Simulation summary

- AgS in F4̄3m: GGA-PBE (remark: without LO-TO splitting) top zone-centre optical mode 193 1/cm
- vanadium disulfide (VS₂) in P3̄m1, biaxial ε∥ = +1.2%, (0001) plane: DFT-LDA (remark: without LO-TO splitting) top zone-centre optical mode 442 1/cm [experiment: unstrained VS2 (P-3m1): highest zone-centre phonon = 390 cm⁻¹ (powder, 5 K, far-infrared absorption in a CsI pellet)]
- NbRuCo in Imma: GGA-PBEsol (remark: without LO-TO splitting) top zone-centre optical mode 342 1/cm
- K₃Na₃Li₆As₄ in Cm: PET-OMat-S (machine-learned potential) (remark: without LO-TO splitting) top zone-centre optical mode 526 1/cm
- aluminium niobate (AlNbO₄) in Pbcn, biaxial ε∥ = +1.2%, (001) plane: GGA-PBEsol (remark: without LO-TO splitting) top zone-centre optical mode 825 1/cm
- Ag4FCl3 in P4/mmm: GFN1-xTB (tight binding) (remark: without LO-TO splitting) top zone-centre optical mode 303 1/cm
- vacancy-ordered double perovskite Cs2SnCl6 in Fm-3m, +2% biaxial strain in the (001) plane, other dimensions held: GGA-PBEsol (remark: without LO-TO splitting) top zone-centre optical mode 282 1/cm [experiment: unstrained Cs2SnCl6 (vacancy-ordered double perovskite, Fm-3m): highest zone-centre phonon = 308 cm⁻¹ (powder, Raman spectroscopy)]
- Sr₂ZrTiO₆ in Fm3̄m: rigid-ion Morse (force field) (remark: without LO-TO splitting) top zone-centre optical mode 927 1/cm
- ZrCl, sheet, -0.8% biaxial strain in its plane: PET-OMAD-S (machine-learned potential) (remark: without LO-TO splitting) top zone-centre optical mode 300 1/cm
- InGaN₂ in P3m1, at a pressure of 8 GPa: PET-MAD-S 1.6 (machine-learned potential) (remark: without LO-TO splitting) top zone-centre optical mode 701 1/cm
- Zr2PdNi in P4/mmm: PET-OMat-S (machine-learned potential) (remark: without LO-TO splitting) top zone-centre optical mode 185 1/cm
- Ag₃Cu₃Sn₂ in Pmm2: PET-MAD-S 1.6 (machine-learned potential) (remark: without LO-TO splitting) top zone-centre optical mode 184 1/cm
- clinocervantite (antimony(III,V) oxide): PET-OMAD-S+D3(BJ) (machine-learned potential) (remark: without LO-TO splitting) top zone-centre optical mode 754 1/cm
- Zr₃C in P6₃22: DFT-LDA (remark: without LO-TO splitting) top zone-centre optical mode 553 1/cm
- Cu₂AuCl₃ in P3̄m1: GGA-PBEsol (remark: without LO-TO splitting) top zone-centre optical mode 225 1/cm
- Au₂Pb in Fd3̄m, biaxial ε∥ = -1.6%, (001) plane: GGA-PBEsol (remark: doubtful: the k-mesh, or the interpolation on it, may be too coarse; without LO-TO splitting) top zone-centre optical mode 193 1/cm
- Ga₂AlPAs₂ in P3m1: PET-MAD-S 1.6 (machine-learned potential) (remark: without LO-TO splitting) top zone-centre optical mode 403 1/cm
- Bi3ScO6 in P3m1: SevenNet-0 (machine-learned potential) (remark: without LO-TO splitting) top zone-centre optical mode 562 1/cm
- zirconium mononitride (ZrN) in P6₃/mmc, -4.5% biaxial strain in (0001), no Poisson relaxation: PET-OMat-S (machine-learned potential) (remark: without LO-TO splitting) top zone-centre optical mode 689 1/cm
- cubic scandium mononitride: r²SCAN (remark: without LO-TO splitting) top zone-centre optical mode 307 1/cm [experiment: ScN (Fm-3m): highest zone-centre phonon = 340.7 cm⁻¹ (film, spectroscopic ellipsometry)]
- NaBi₂NbO₆ in P4mm: SevenNet-l3i5 (machine-learned potential) (remark: without LO-TO splitting) top zone-centre optical mode 657 1/cm
- Al₅Sb₃As₂ in I4̄m2: PET-MAD-S 1.6 (machine-learned potential) (remark: without LO-TO splitting) top zone-centre optical mode 358 1/cm
- InAlN₂ in P3m1: SevenNet-0 (machine-learned potential) (remark: without LO-TO splitting) top zone-centre optical mode 748 1/cm
- Ag₂Cd in I4/mmm, biaxial ε∥ = -1.5%, (001) plane: GGA-PBEsol (remark: without LO-TO splitting) top zone-centre optical mode 140 1/cm